Calculations on MgCu2VO4 (space group P-6m2) (-0.5% biaxial strain in the (0001) plane) with DFT-PBE yield a strain energy E$_s$ of 0.544 meV per atom. With DFT-PBE, we obtain for BaNCSCl (space group P21/m) (+1.5% uniaxial strain along [010]) a static ε$_r$ of 8.2. Calculations on NiAg (space group R-3m) with AM05 yield a net magnetic moment μ of 0.18 Bohr magnetons per atom. With WC, we obtain for ZrP (space group Fm-3m) a near-Fermi-level density of states (DOS, window half-width ≈ 0.2 eV) of 0.469 states/eV per atom and a mean carrier speed at the Fermi energy of 7.790 10⁵ m/s. With EAM (force field), we obtain for orthorhombic ordered W$_{0.4}$Mo$_{0.6}$ (space group Fmmm) an atomic volume of 15.8 Å³ per atom. Calculations on orthorhombic ZnGeO$_2$ (space group Pnma) with HSE06@PBE yield a theoretical energy gap of 1.95 eV. With DFT (LDA), we obtain for orthorhombic tungsten nitride W$_3$N$_8$ (space group Cmmm) (+1% (100) biaxial strain) a near-Fermi-level density of states (DOS, window half-width ≈ 0.4 eV) of 0.792 states/eV per atom. With DFT-PBEsol, we obtain for KFeSe2 (space group C2/c) (+2% biaxial strain in the (001) plane, other dimensions held) a largest local magnetic moment (spin contribution) of 2.670 Bohr magnetons, a strain energy E$_s$ of 2.654 meV per atom and an average in-plane stress (tensile positive) of 0.777 GPa. In the lab, unstrained KFeSe2 (C2/c) shows an ordered moment of 3 μB (for Fe, give or take 0.2). Calculations on TiCrN2 (space group P4/mmm) (-2.4% biaxial strain in the (110) plane) with MACE-MPA-0 (machine-learned potential) yield an atomic volume of 8.6 Å³ per atom. Calculations on Ga3AlP3As (space group R3m) with GFN1-xTB (tight binding) yield an atomic volume of 22.4 Å³ per atom. With HSE06@PBE, we obtain for c-boron phosphide a theoretical energy gap of 1.99 eV. Measurements on it find a band gap of 2.0 eV (adamantine, 300 K). With PBE+SOC, we obtain for trigonal intermetallic Ni$_2$In$_3$ (space group P$\bar{3}$m1) a near-Fermi-level density of states (DOS, window half-width ≈ 0.2 eV) of 0.329 states/eV per atom.